Computed values

Within GGA-PBEsol, 3R-AgAlO$_{2}$ (remark: without LO-TO splitting) is found to have an ω$_{max}$(Γ) of 695 cm⁻¹. In experiments on it, the highest zone-centre phonon is 711 cm⁻¹ (3-layer polytype, powder, Raman). Within r²SCAN, InGaN$_{2}$ [R$\bar{3}$m, No. 166] (external pressure of 6 GPa) (remark: without LO-TO splitting) is found to have an ω$_{max}$(Γ) of 615 cm⁻¹. Within GGA-PBEsol, BaRuAs [P4/nmm, No. 129] ((001)-plane biaxial strain: -1%) (remark: without LO-TO splitting) is found to have an ω$_{max}$(Γ) of 272 cm⁻¹. Within GGA-PBEsol, In$_{3}$AlN$_{3}$As [Pmm2, No. 25] (remark: without LO-TO splitting) is found to have an ω$_{max}$(Γ) of 557 cm⁻¹. TiP [Fm$\bar{3}$m, No. 225] was studied in PET-OMat-S (machine-learned potential) (remark: without LO-TO splitting), where its ω$_{max}$(Γ) equals 355 cm⁻¹. Fe2CrCSn [P4/mmm] (+1.5% uniaxial strain along [001]) was studied in GGA-PBEsol (remark: without LO-TO splitting), where its ω$_{max}$(Γ) equals 619 cm⁻¹. Within GGA-PBEsol, ReAlSn [P4/nmm] (remark: without LO-TO splitting) is found to have an ω$_{max}$(Γ) of 402 cm⁻¹. KCoO$_{2}$ [P4/nmm, No. 129] ((001)-plane biaxial strain: +2%, cell clamped out of plane) was studied in B3LYP (remark: not the ground state; without LO-TO splitting), where its ω$_{max}$(Γ) equals 777 cm⁻¹. NaVCl$_{3}$ [P6$_{3}$/mmc, No. 194] was studied in HSE (remark: not the ground state; without LO-TO splitting), where its ω$_{max}$(Γ) equals 343 cm⁻¹. Rh$_{3}$PtAl$_{4}$ [P4/mmm, No. 123] was studied in MACE-MPA-0 (machine-learned potential) (remark: without LO-TO splitting), where its ω$_{max}$(Γ) equals 349 cm⁻¹. Zr$_{2}$AgIn [Cmmm, No. 65] was studied in PET-OMAD-S (machine-learned potential) (remark: without LO-TO splitting), where its ω$_{max}$(Γ) equals 220 cm⁻¹. D022 TaPd3 [I4/mmm] (+3% biaxial strain in the (001) plane, other dimensions held) was studied in r²SCAN (remark: without LO-TO splitting), where its ω$_{max}$(Γ) equals 182 cm⁻¹.